First-principles data

γ-manganese dioxide (C2/m) by DFT-r2SCAN (remark: not the ground state) => volume 10 Å³/atom [measured: volume = 9.73 Å³/atom (diffraction)]